{"formula": "HfMoS4", "sg": "P-6m2", "xc": "rev-vdW-DF2", "volume [A^3/atom]": 20}
{"formula": "LiAlMnO4", "sg": "Pnma, No. 62", "xc": "PBE+U", "volume [A^3/atom]": 10}
{"formula": "Al3PAs2", "sg": "P6_3mc, No. 186", "xc": "PBEsol", "volume [A^3/atom]": 22}
{"formula": "LiPtIn2", "sg": "Fm-3m, No. 225", "xc": "rSCAN", "volume [A^3/atom]": 18}
{"formula": "Pt2Ni3Cu5", "sg": "C2/m, No. 12", "xc": "PET-OMat-S (machine-learned potential)", "volume [A^3/atom]": 12}
{"formula": "Sr2TiN2I2", "sg": "I4/mmm", "case": "at 10 GPa", "xc": "CHGNet 0.3.0 (machine-learned potential)", "volume [A^3/atom]": 20}
{"formula": "Hf3ZrN4", "sg": "C2/c, No. 15", "xc": "PET-OMAD-S (machine-learned potential)", "volume [A^3/atom]": 11}
{"formula": "AuCu3Sn4", "sg": "P2/m, No. 10", "xc": "PBE", "volume [A^3/atom]": 21}
{"formula": "GeW2", "sg": "I4/mmm", "xc": "PET-OMAD-S (machine-learned potential)", "volume [A^3/atom]": 15}
{"formula": "InBNP", "sg": "P-6m2", "xc": "PET-OMAD-S+D3(BJ) (machine-learned potential)", "volume [A^3/atom]": 16}
{"formula": "Sr3HfTiO7", "sg": "I4mm, No. 107", "xc": "r2SCAN", "volume [A^3/atom]": 14}
{"formula": "TiAu2", "sg": "I4/mmm, No. 139", "case": "+1.6% biaxial strain in the (001) plane", "xc": "PBEsol", "volume [A^3/atom]": 17, "measured": "unstrained TiAu2 (I4/mmm): volume = 16.74 Å³/atom (diffraction)"}
{"formula": "In3AlN4", "sg": "Pm, No. 6", "case": "+1% uniaxial strain along [100]", "xc": "PBEsol", "volume [A^3/atom]": 14}
{"formula": "Ba2GaSbO6", "sg": "P4/mmm", "xc": "PET-OMAD-S (machine-learned potential)", "volume [A^3/atom]": 13}
{"formula": "CuAu-I ordered InGaAs2", "xc": "PBE+D3(BJ)", "volume [A^3/atom]": 26}
{"formula": "4H-Si", "sg": "P6_3/mmc, No. 194", "xc": "PBEsol", "volume [A^3/atom]": 20, "measured": "Si (Fd-3m): volume = 20.02 Å³/atom (300 K, diffraction)"}
{"formula": "In5AlN6", "sg": "P3m1, No. 156", "xc": "PET-OMat-S (machine-learned potential)", "volume [A^3/atom]": 15}
{"formula": "CrMoN2", "sg": "Pmm2", "case": "+1% biaxial strain in the (001) plane", "xc": "PBE", "volume [A^3/atom]": 9}
{"formula": "Mg2CdZnTe4", "sg": "P3m1, No. 156", "case": "P3m1 order with 20% unlike pairs", "xc": "LDA", "volume [A^3/atom]": 32}
{"formula": "NbSiC2", "sg": "P3m1, No. 156", "case": "P3m1 order with 38% unlike pairs", "xc": "PET-OMAD-S (machine-learned potential)", "volume [A^3/atom]": 12}
{"formula": "Li", "sg": "Fm-3m, No. 225", "case": "+2% biaxial strain in the (111) plane", "xc": "MEAM (force field)", "volume [A^3/atom]": 22, "measured": "unstrained Li (Fm-3m): volume = 21.35 Å³/atom (diffraction)"}
{"formula": "In3GaSe3S", "sg": "P3m1", "case": "+3% biaxial strain in the (0001) plane", "xc": "PBE+D3(BJ)", "volume [A^3/atom]": 28}
{"formula": "SnSi2C3", "sg": "Cm, No. 8", "case": "+0.75% biaxial strain in the (001) plane", "xc": "PET-OMat-S (machine-learned potential)", "volume [A^3/atom]": 13}
{"formula": "ReMoO6", "sg": "P4/nmm", "case": "-4.5% biaxial strain in the (001) plane", "xc": "MACE-MPA-0 (machine-learned potential)", "volume [A^3/atom]": 14}